We ran r²SCAN on a neutral N vacancy in trigonal FeHfN₂ (space group #156) and found that its change of the net moment by a vacancy is -1 μB.

When the (331) surface of HfRuTe (space group F-43m) is calculated with r2SCAN+rVV10 (remark: may be polar), the surface energy is 1.85 J/m².

We ran HSE06 on orthorhombic LaHfNbO₆ (space group #33) and found that its volume is 13.3 Å³ per atom.

When trigonal Mg₂CdO₃ (space group #164) is calculated with r²SCAN, the volume is 10.5 Å³ per atom.

We ran r2SCAN+rVV10 on 3R-NbS₂ and found that its bulk modulus is 51 GPa. When NbS2 (R3m) is measured, the bulk modulus is 57 GPa (3-layer polytype, powder X-ray diffraction in a diamond anvil cell to 14 GPa).

When tetragonal Li₃NdOTeSe (space group #129) is calculated with HSE06 (remark: 4f levels left out), the calculated least direct gap is 2.82 eV.

We ran r2SCAN+U+rVV10 on triclinic CuGeO₃ (001) (space group #2) and found that its ionization potential is 6.49 eV.

We ran PBEsol on trigonal Rh₂In₃ (space group #164) and found that its bulk modulus is 132 GPa.

We ran r2SCAN+rVV10 on tetragonal Pb₉TiO₁₁ (space group #75) and found that its binding energy of a hydrogen-like acceptor is 98.8 meV, its orbital radius of a hydrogen-like acceptor is 3.9 Å, its binding energy of a hydrogen-like donor is 21.4 meV, its orbital radius of a hydrogen-like donor is 17.1 Å and its static permittivity that screens a point charge is 19.9.

When Ni4PtO6 (space group Fddd) is calculated with r2SCAN+U, the largest atomic moment is 1.67 μB, the magnetisation is 0.00 T and the lead of parallel spins over the best other order is -59 meV per magnetic atom.

We ran r2SCAN+rVV10 on tetragonal Cu₂MgSiSe₄ (space group #121) and found that its calculated band gap is 1.26 eV.

When tetragonal Ni₃Al₂Ge (103) (space group #123) (treated as non-magnetic) is calculated with r²SCAN, the work function is 4.76 eV.

We ran r²SCAN on MnFeGe (space group P-62m) and found that its bulk modulus is 150 GPa.

We ran r²SCAN on hexagonal Ni₃Ga₂Al (202̄1) (space group #187) (treated as non-magnetic) and found that its surface energy is 1.82 J/m².

We ran HSE06 on K2Zn13Te14 (space group P-4m2) and found that its calculated least direct gap is 2.02 eV.

We ran r2SCAN+rVV10 on Cs2Pt (space group P63/mmc) and found that its density is 7.05 g/cm³ and its cohesive energy is 2.64 eV/atom.